First-principles data

MEAM (force field) gives Ni8CoFe2Mn in Pmm2 a volume of 11.3 Å³/atom.

PET-OMat-S (machine-learned potential) gives B1 ScN ((001) plane strained biaxially by +3%) a volume of 12.0 Å³/atom. Measurements on unstrained ScN (Fm-3m) find a volume of 11.39 Å³/atom (diffraction).

MACE-MPA-0 (machine-learned potential) predicts that stishovite (SiO2) in P42/mnm (+2.4% uniaxial strain along [110]) has a volume of 8.3 Å³/atom. In experiments on unstrained SiO2 (P42/mnm), the volume is 7.75 Å³/atom (diffraction).

GGA-PBE gives HfTiSn2S8 in C2/m a volume of 23.3 Å³/atom.

GGA-PBEsol predicts that Ta3Hf2C5 in R-3m ((0001) plane strained biaxially by +1%) has a volume of 11.6 Å³/atom.

MACE-MPA-0 (machine-learned potential) predicts that WTi in Cmme has a volume of 16.4 Å³/atom.

SevenNet-l3i5 (machine-learned potential) gives ordered MgSe0.5Te0.5 in R3m a volume of 30.6 Å³/atom.

GGA-PBE gives Cs2TiCl6 in Fm-3m a volume of 33.4 Å³/atom. Measurements on it find a volume of 29.64 Å³/atom (diffraction).

r2SCAN+D3(BJ) predicts that ordered Mg0.25Zn0.75O in Amm2 (uniaxial [010] strain of -3.6%) has a volume of 11.6 Å³/atom.

PET-MAD-S 1.6 (machine-learned potential) predicts that Nb2TaTiN4 in P3m1 ((0001) plane strained biaxially by +1.5%) has a volume of 10.6 Å³/atom.

r²SCAN gives Cu3YBa2O8 in P4/mmm ((100) plane strained biaxially by -0.75%) a volume of 12.2 Å³/atom.

r²SCAN gives ordered Ga0.5Al0.5N in P-6m2 a volume of 10.5 Å³/atom.

rev-vdW-DF2 predicts that SnHfSe4 in P-3m1 (under 1.5 GPa) has a volume of 25.2 Å³/atom.

PET-MAD-S 1.6+D3(BJ) (machine-learned potential) gives ScSbSeTe2 in Cm a volume of 28.9 Å³/atom.

PET-OMAD-S (machine-learned potential) predicts that ScInNP in P3m1 ((0001) plane strained biaxially by +0.75%) has a volume of 19.3 Å³/atom.

GGA-PBE predicts that LiAgSb2F12 in R-3m (under 7.5 GPa) has a volume of 15.5 Å³/atom.

GGA-PBEsol gives IrRuO4 in P2_1/c ((001) plane strained biaxially by -4.5%) a volume of 9.1 Å³/atom.

GGA-PBEsol gives body-centered tetragonal ZnO a volume of 12.4 Å³/atom. Experimentally, ZnO (P63mc) has a volume of 11.80 Å³/atom (diffraction).

GGA-PBEsol predicts that SnPdZr in F-43m has a volume of 20.9 Å³/atom. Experimentally, it has a volume of 21.05 Å³/atom (diffraction).

GGA-PBEsol predicts that CuZn2GeO4 in R3m has a volume of 12.1 Å³/atom.

PBE+D3(BJ) gives ordered AlSe0.5S0.5 in P3m1 (33% unlike-species pairs, P3m1 ordering) a volume of 23.0 Å³/atom.

GGA-PBEsol predicts that Sn2RbPCl6 in P4/mmm ((100) plane strained biaxially by -1.2%) has a volume of 29.6 Å³/atom.

GGA-PBE gives C in Fd-3m (+1% biaxial strain in the (110) plane) a volume of 5.8 Å³/atom. When unstrained C (Fd-3m) is measured, the volume is 5.67 Å³/atom (293 K, diffraction).

LDA predicts that Zn3S2Te in P3m1 has a volume of 21.1 Å³/atom.